When bismuth on the tungsten site (site 1 of 2) in a sheet of MoS6W2 (25% Bi) is calculated with TPSS, the vacuum work function is 5.61 eV.
When a (010) film of HfTiSi2 (about 10 Å thick (on the ordered crystal's own axes), with Nb for the outermost Hf) is calculated with DFT (PBE), the vacuum work function is 4.09 eV.
We ran WC on the CoO2Pt delafossite (11-20) surface (8.6 Å film) and found that its vacuum work function is 4.69 eV.
We ran DFT (PBEsol) on the NiAs-type nickel bismuthide (10-10) surface [P63/mmc, #194] (3.6 Å film) and found that its vacuum work function is 4.56 eV.
We ran r2SCAN meta-GGA on the (010) surface of PdNiSi2 [Pmn21] (5.4 Å film) and found that its vacuum work function is 5.01 eV.
We ran WC on the MoSi6W2 (001) surface [C222, #21] (13.2 Å film) and found that its vacuum work function is 4.22 eV.
When the Mo6W (11-20) surface [R-3, #148] (5.9 Å film) is calculated with DFT (PBE), the vacuum work function is 3.91 eV.
We ran DFT (PBE) on the AuGeY (11-20) surface [P63mc, #186] (4.5 Å film) and found that its vacuum work function is 4.07 eV.
When the (111) surface of PdPt3 [Pm-3m] (4.6 Å film) is calculated with DFT (PBEsol), the vacuum work function is 5.70 eV.
We ran DFT (PBEsol) on a (100)-oriented film of ordered NiGe0.5Si0.5 (about 9 Å thick, with V for the outermost Ge) and found that its vacuum work function is 4.21 eV.
Experiment gives the (110) surface of W (Im-3m) a work function of 5.25 eV (bcc, single crystal, (110) face, field emission retarding potential). We ran DFT (PBE) on a (110) slab of W (wolfram) (11.2 Å film) and found that its vacuum work function is 4.83 eV.
When the (101) surface of θ-Al2Cu [I4/mcm] (3.8 Å film) is calculated with DFT (PBEsol), the vacuum work function is 4.54 eV.
When the (100) surface of epsilon-Cu3Sn [Pmmn] (8.5 Å film) is calculated with DFT (PBEsol), the vacuum work function is 4.69 eV.
When the HfW (110) surface [Pm-3m, #221] (9.3 Å film) is calculated with r2SCAN meta-GGA, the vacuum work function is 4.51 eV.
We ran WC on the (11-20) surface of Li5TlIn [R3m] (4.6 Å film) and found that its vacuum work function is 2.84 eV.
We ran r2SCAN meta-GGA on Cl substituting for Te in a sheet of HfTeS2 (12.5% Cl) (remark: doubtful) and found that its vacuum work function is 5.21 eV.
When the Co6Cu (11-20) surface [R-3m, #166] (6.1 Å film) is calculated with DFT (PBEsol), the vacuum work function is 4.61 eV.
We ran DFT (PBE) on the AlCNb2 MAX phase (10-10) surface (5.4 Å film) and found that its vacuum work function is 4.28 eV.
When the Al4Ni (110) surface [I4/m, #87] (4.3 Å film) is calculated with DFT (PBE), the vacuum work function is 4.39 eV.
We ran r2SCAN meta-GGA on a sheet of TaMoSeS3 (remark: doubtful) and found that its vacuum work function is 6.05 eV.
We ran r2SCAN+rVV10 on the (110) surface of GdC2 [I4/mmm] (7.8 Å film) (remark: not the ground state) and found that its vacuum work function is 2.62 eV.
When the ordered Sn0.5Ge0.5 (0001) surface [P-6m2, #187] (21.6 Å film, hydrogen-capped) is calculated with DFT (PBE), the vacuum work function is 4.56 eV.
Measurements on NiSi2 (Fm-3m) find a work function of 5.03 eV. We ran DFT-LDA on the CaF2-type nickel disilicide (110) surface (7.7 Å film) and found that its vacuum work function is 4.79 eV.
When In (I4/mmm) is measured, the work function is 4.12 eV. When the (100) surface of In [I4/mmm] (6.7 Å film) is calculated with DFT (PBEsol), the vacuum work function is 4.08 eV.